Calculated properties

tetragonal Ra2ScO3F [I4mm] by DFT-r2SCAN => highest phonon frequency 645 cm-1, highest longitudinal phonon frequency at gamma 583 cm-1, mean phonon frequency 238 cm-1, Debye temperature of the mean phonon frequency 456 K, widest phonon gap 61 cm-1, zero point energy 44.2 meV/atom
trigonal CrSe2 [P-3m1] by r2SCAN+rVV10 => highest phonon frequency 269 cm-1, mean phonon frequency 157 cm-1, Debye temperature of the mean phonon frequency 300 K, widest phonon gap 18 cm-1, zero point energy 29.1 meV/atom, isochoric specific heat at 298 K 0.337 J/(g K)
AgBC4N4 [P-43m] by DFT-r2SCAN => highest phonon frequency 2321 cm-1
trigonal Lu2CAt2 [P-3m1] by r2SCAN+rVV10 (remark: may be too low, without LO-TO splitting) => highest phonon frequency 501 cm-1
monoclinic PbFeP2O7 [P2_1/c] by r2SCAN+U => highest phonon frequency 1176 cm-1, highest longitudinal phonon frequency at gamma 1172 cm-1, mean phonon frequency 459 cm-1, Debye temperature of the mean phonon frequency 881 K, widest phonon gap 165 cm-1, zero point energy 85.4 meV/atom
orthorhombic Sn2O(CN2) [Pccn] by DFT-r2SCAN => highest phonon frequency 2170 cm-1, highest longitudinal phonon frequency at gamma 2170 cm-1, mean phonon frequency 428 cm-1, Debye temperature of the mean phonon frequency 821 K, widest phonon gap 678 cm-1, zero point energy 79.6 meV/atom
orthorhombic LiInS2 [Pna2_1] by DFT-r2SCAN => highest phonon frequency 410 cm-1, highest longitudinal phonon frequency at gamma 410 cm-1, mean phonon frequency 231 cm-1, Debye temperature of the mean phonon frequency 443 K, widest phonon gap 55 cm-1, zero point energy 43.0 meV/atom
tetragonal Rb2Na4Co2O5 [P4_2/mnm] by r2SCAN+U => highest phonon frequency 698 cm-1, highest longitudinal phonon frequency at gamma 696 cm-1, mean phonon frequency 230 cm-1, Debye temperature of the mean phonon frequency 442 K, widest phonon gap 191 cm-1, zero point energy 42.8 meV/atom
SrCa3S4 [Cmmm] by DFT-r2SCAN => highest phonon frequency 336 cm-1, highest longitudinal phonon frequency at gamma 336 cm-1, mean phonon frequency 189 cm-1, Debye temperature of the mean phonon frequency 363 K, widest phonon gap 0 cm-1, zero point energy 35.2 meV/atom
cubic Ca6Sn2NH [Fm-3m] by DFT-r2SCAN => highest phonon frequency 750 cm-1, highest longitudinal phonon frequency at gamma 750 cm-1, mean phonon frequency 235 cm-1, Debye temperature of the mean phonon frequency 451 K, widest phonon gap 269 cm-1, zero point energy 43.7 meV/atom
rhombohedral Lu2(SO4)3 [R-3c] by DFT-r2SCAN => highest phonon frequency 1279 cm-1, highest longitudinal phonon frequency at gamma 1279 cm-1, mean phonon frequency 495 cm-1, Debye temperature of the mean phonon frequency 950 K, widest phonon gap 417 cm-1, zero point energy 92.1 meV/atom
monoclinic Zn(N3)2 [C2] by DFT-r2SCAN => highest phonon frequency 2291 cm-1, highest longitudinal phonon frequency at gamma 2290 cm-1, mean phonon frequency 582 cm-1, Debye temperature of the mean phonon frequency 1116 K, widest phonon gap 726 cm-1, zero point energy 108.2 meV/atom
orthorhombic BaTm2O4 [Pnma] by DFT-r2SCAN => highest phonon frequency 587 cm-1, mean phonon frequency 273 cm-1, Debye temperature of the mean phonon frequency 523 K, widest phonon gap 19 cm-1, zero point energy 50.7 meV/atom, isochoric specific heat at 298 K 0.274 J/(g K)
C36 ScFe2 by DFT-r2SCAN => highest phonon frequency 309 cm-1, mean phonon frequency 204 cm-1, Debye temperature of the mean phonon frequency 392 K, widest phonon gap 0 cm-1, zero point energy 38.0 meV/atom, isochoric specific heat at 298 K 0.439 J/(g K)
tetragonal Cs4Mn2PdF12 [I4_1/amd] by r2SCAN+U => highest phonon frequency 652 cm-1, highest longitudinal phonon frequency at gamma 644 cm-1, mean phonon frequency 221 cm-1, Debye temperature of the mean phonon frequency 424 K, widest phonon gap 93 cm-1, zero point energy 41.1 meV/atom
tetragonal BaAg2S2 [I4/mmm] by DFT-r2SCAN => highest phonon frequency 266 cm-1, mean phonon frequency 118 cm-1, Debye temperature of the mean phonon frequency 226 K, widest phonon gap 0 cm-1, zero point energy 21.9 meV/atom, isochoric specific heat at 298 K 0.289 J/(g K)
triclinic SrAg2SiSeS3 [P1] by DFT-r2SCAN => highest phonon frequency 536 cm-1, highest longitudinal phonon frequency at gamma 536 cm-1, mean phonon frequency 182 cm-1, Debye temperature of the mean phonon frequency 350 K, widest phonon gap 100 cm-1, zero point energy 33.9 meV/atom
rock-salt HfN [Fm-3m] by DFT-r2SCAN => highest phonon frequency 535 cm-1, mean phonon frequency 313 cm-1, Debye temperature of the mean phonon frequency 601 K, widest phonon gap 279 cm-1, zero point energy 58.2 meV/atom, isochoric specific heat at 298 K 0.207 J/(g K); vs observed: Debye temperature 421 K (calorimetric)
tetragonal Nb2Ir2InSb [I-42d] by DFT-r2SCAN => highest phonon frequency 245 cm-1, highest longitudinal phonon frequency at gamma 245 cm-1, mean phonon frequency 164 cm-1, Debye temperature of the mean phonon frequency 315 K, widest phonon gap 0 cm-1, zero point energy 30.6 meV/atom
BaAl4O7 [Pmn21] by DFT-r2SCAN => highest phonon frequency 979 cm-1, highest longitudinal phonon frequency at gamma 979 cm-1, mean phonon frequency 451 cm-1, Debye temperature of the mean phonon frequency 866 K, widest phonon gap 46 cm-1, zero point energy 84.0 meV/atom
tetragonal OsAl2 [I4/mmm] by DFT-r2SCAN => highest phonon frequency 489 cm-1, mean phonon frequency 272 cm-1, Debye temperature of the mean phonon frequency 522 K, widest phonon gap 23 cm-1, zero point energy 50.6 meV/atom, isochoric specific heat at 298 K 0.262 J/(g K)
BaIn4 [I4/mmm] by DFT-r2SCAN => highest phonon frequency 170 cm-1, mean phonon frequency 88 cm-1, Debye temperature of the mean phonon frequency 168 K, widest phonon gap 24 cm-1, zero point energy 16.3 meV/atom, isochoric specific heat at 298 K 0.205 J/(g K)
AgRhF5 [C2/c] by DFT-r2SCAN (remark: has imaginary modes; may be too low, without LO-TO splitting) => highest phonon frequency 613 cm-1
trigonal Ba3CoTa2O9 [P-3m1] by r2SCAN+U => highest phonon frequency 823 cm-1, mean phonon frequency 300 cm-1, Debye temperature of the mean phonon frequency 576 K, widest phonon gap 52 cm-1, zero point energy 55.8 meV/atom, isochoric specific heat at 298 K 0.313 J/(g K)
tetragonal LaNiBN [P4/nmm] by DFT-r2SCAN => highest phonon frequency 994 cm-1, mean phonon frequency 317 cm-1, Debye temperature of the mean phonon frequency 609 K, widest phonon gap 484 cm-1, zero point energy 59.0 meV/atom, isochoric specific heat at 298 K 0.362 J/(g K); vs observed: Debye temperature 412 K (polycrystal, calorimetric, heat capacity)
cubic Rb3BiO3 [P2_13] by DFT-r2SCAN => highest phonon frequency 609 cm-1, highest longitudinal phonon frequency at gamma 609 cm-1, mean phonon frequency 185 cm-1, Debye temperature of the mean phonon frequency 355 K, widest phonon gap 217 cm-1, zero point energy 34.4 meV/atom
triclinic CuWO4 [P-1] by DFT-r2SCAN => highest phonon frequency 1015 cm-1, highest longitudinal phonon frequency at gamma 1012 cm-1, mean phonon frequency 385 cm-1, Debye temperature of the mean phonon frequency 738 K, widest phonon gap 78 cm-1, zero point energy 71.6 meV/atom
rhombohedral Ba3(AsO4)2 [R-3m] by DFT-r2SCAN => highest phonon frequency 890 cm-1, highest longitudinal phonon frequency at gamma 890 cm-1, mean phonon frequency 328 cm-1, Debye temperature of the mean phonon frequency 630 K, widest phonon gap 314 cm-1, zero point energy 61.1 meV/atom
rhombohedral Sr3PbNiO6 [R-3c] by r2SCAN+U => highest phonon frequency 539 cm-1, mean phonon frequency 268 cm-1, Debye temperature of the mean phonon frequency 514 K, widest phonon gap 0 cm-1, zero point energy 49.8 meV/atom, isochoric specific heat at 298 K 0.375 J/(g K)
orthorhombic CsSnF3 [Pnma] by DFT-r2SCAN => highest phonon frequency 497 cm-1, highest longitudinal phonon frequency at gamma 497 cm-1, mean phonon frequency 168 cm-1, Debye temperature of the mean phonon frequency 322 K, widest phonon gap 56 cm-1, zero point energy 31.2 meV/atom
weberite-type Gd3NbO7 [C222_1] by DFT-r2SCAN => highest phonon frequency 842 cm-1, highest longitudinal phonon frequency at gamma 842 cm-1, mean phonon frequency 314 cm-1, Debye temperature of the mean phonon frequency 603 K, widest phonon gap 36 cm-1, zero point energy 58.5 meV/atom
rhombohedral LaMoN3 [R3c] by DFT-r2SCAN => highest phonon frequency 942 cm-1, mean phonon frequency 354 cm-1, Debye temperature of the mean phonon frequency 680 K, widest phonon gap 91 cm-1, zero point energy 65.9 meV/atom, isochoric specific heat at 298 K 0.345 J/(g K)